First-principles data

With LDA, we obtain for a neutral Cd interstitial in MgCd3Zn4O8 (space group Cm) (32-atom cell, from the pure elements) (remark: doubtful: it includes the strain energy of another functional's geometry) a formation energy E_f of 2.97 eV.
Calculations on substitutional C on the P site (site 1 of 2) in Al6P5N (space group No. 157) (1 in 15) with PBE (remark: doubtful: it includes the strain energy of another functional's geometry) yield a substitutional energy of 2.17 eV.
With PBE, we obtain for a neutral Te-on-Zn antisite (site 1 of 3) in HgZn3Te4 (space group No. 156) (32-atom cell) an average outward displacement of the defect's nearest neighbors of 0.278 angstrom and a maximum host-atom displacement of 0.377 angstrom.
With HSE06, we obtain for MnO (space group No. 166) a computed largest spacing between adjacent energy levels near the Fermi level of 2.949 eV, a computed gap between the highest occupied and lowest unoccupied levels of 2.949 eV and a maximum site-projected spin moment of 4.519 Bohr magnetons. As measured, it has an ordered moment of 4.7 μB (NaCl type, rhombohedrally distorted, for Mn). As measured, MnO (Fm-3m) has a band gap of 3.6 eV.
Calculations on the (001) surface of GeSi2 (space group C2/m) (22.5 Å film, hydrogen-capped) with HSE06@PBE yield an IP of 4.68 eV.
With vdW-DF-cx, we obtain for a neutral Ga vacancy (site 1 of 2) in Ga2AlAs3 (space group P21) (24-atom cell, from the pure elements) (remark: doubtful: it includes the strain energy of another functional's geometry) a formation energy E_f of 3.09 eV.
Calculations on substitutional Cl on the S site (site 2 of 2) in BiNb2SbS4 (space group No. 164) (1 in 16) with SevenNet-l3i5 (machine-learned potential) yield a substitutional energy of 0.20 eV.
With r²SCAN+rVV10, we obtain for HfWO4 (0 1 0) (space group No. 65) (13.9 Å film) a DOS near E_F (about ±0.2 eV) of 0.585 states/eV per atom.
Calculations on WMoSe4 (space group No. 51) with optB88-vdW yield a CBM effective mass of 0.70 mₑ.
With HSE06+D3(BJ), we obtain for MgZnO2 (10-10) (space group No. 166) (3.5 Å film) a computed smallest valence-to-conduction band gap at the same k-point of 2.933 eV. As measured, MgZnO2 (alloy, P63mc) has a band gap of 4.5 eV (film).
Calculations on CaNi2Si (10-10) (space group No. 194) (10.3 Å film) with PBE (remark: doubtful: it includes the strain energy of another functional's geometry) yield a surface energy per unit area of 1.61 J m-2.
Calculations on diamond cubic Si (space group No. 227) with PBE yield a computed band gap E_g of 0.61 eV. In experiments on Si (Fd-3m), the band gap is 1.1 eV (bulk).
Calculations on substitutional Bi on the Hg site in Ba2CuHgS4 (space group No. 123) (1 in 4) with PBE+D3(BJ) (remark: doubtful: it includes the strain energy of another functional's geometry) yield a substitutional energy of 0.74 eV.
With PET-OMAD-S+D3(BJ) (machine-learned potential), we obtain for Zn3Al2N4 (space group No. 15) a volume of 13.5 Å^3/atom.
With PBEsol, we obtain for Mn substituting for Fe (site 2 of 3) in Fe5PtNi4 (space group P4/mmm) (20% Mn) a length of lattice vector a of 2.565 angstrom, a unit cell dimension c of 17.49 angstrom, a doped-site bond distance d_avg, averaged over the 12 nearest neighbours of 2.523 angstrom and a change in cell volume per atom of 1.070 %.
Calculations on a neutral Mg-on-Zn antisite in Mg2ZnO3 (space group I4/mmm) (under +0.75% of biaxial strain in the (001) plane, 30-atom cell) with PBEsol yield an average outward displacement of the defect's nearest neighbors of -0.025 angstrom and a maximum host-atom displacement of 0.025 angstrom.
Calculations on WCrS2Se2 (space group No. 156) (under -2% of biaxial strain in the (0001) plane) with PBE yield a computed largest spacing between adjacent energy levels near the Fermi level of 0.326 eV and a computed gap between the highest occupied and lowest unoccupied levels of 0.326 eV.
Calculations on Sb4Se3Te3 (space group No. 12) with rev-vdW-DF2 yield a volume of 29.9 Å^3/atom.
With MACE-MPA-0 (machine-learned potential), we obtain for SnSiO4 (space group No. 20) an E_form of -2.22 eV atom⁻¹.
With PBEsol, we obtain for the (110) surface of anatase TiO2 (space group I41/amd) (4.0 Å film) a mean nearest-neighbor separation of 1.827 angstrom, a slab thickness between the outermost nuclei of 2.806 angstrom and a minimum distance between any two atoms of 1.789 angstrom.
Calculations on Hf3C2N (space group Immm) with PET-OMAD-S (machine-learned potential) yield a Voigt–Reuss–Hill shear modulus of 172.3 GPa and an isotropic Young's modulus in the Voigt–Reuss–Hill (VRH) scheme of 417.9 GPa.
Calculations on HfSnS2Se2 (space group No. 10) with HSE03 yield a computed band gap E_g of 0.00 eV.
Calculations on the (001) surface of FeS (space group Pnma) (5.6 Å film) with MACE-MPA-0 (machine-learned potential) yield a surface energy per unit area of 0.46 J m-2.
Calculations on monoclinic ZrO2 (1 0 0) (15.2 Å film) with PBE yield a computed band gap E_g of 3.48 eV. Experiment gives bulk ZrO2 (P21/c) a band gap of 5.5 eV.
Calculations on Ni2GeSi (space group No. 11) with PBEsol yield a DOS near E_F (about ±0.2 eV) of 0.291 states/eV per atom.
Calculations on Hg2SeTe (11-20) (space group No. 156) (8.9 Å film) with PBE+D3(BJ) yield an IP of 5.13 eV.
With LDA, we obtain for substitutional Nb on the Hf site in rock salt HfC (25% Nb) (remark: doubtful) a DOS near E_F (about ±0.4 eV) of 0.219 states/eV per atom.
With r²SCAN, we obtain for GeSiO4 (0 1 0) (space group No. 65) (6.1 Å film) an electron affinity χ of 4.98 eV.
Calculations on the (110) surface of 3C-SiC (space group F-43m) (9.2 Å film, hydrogen-capped) with HSE06@PBE yield a computed band gap E_g of 2.99 eV. In experiments on bulk SiC (3C, F-43m), the band gap is 2.39 eV (298 K).
With PBE+D3(BJ), we obtain for the (11-20) surface of Al3P2As (space group P3m1) (9.8 Å film) (remark: doubtful: it includes the strain energy of another functional's geometry) a surface energy per unit area of 1.07 J m-2.
With LAK, we obtain for perovskite CdSnO3 (0 0 1) (5.6 Å film) an IP of 6.56 eV.
Calculations on ZrTiO4 (space group I-4m2) with PBE yield a computed band gap E_g of 2.17 eV. As measured, ZrTiO4 (alloy, Pbcn) has a band gap of 3.65 eV (diffuse reflectance at room temperature).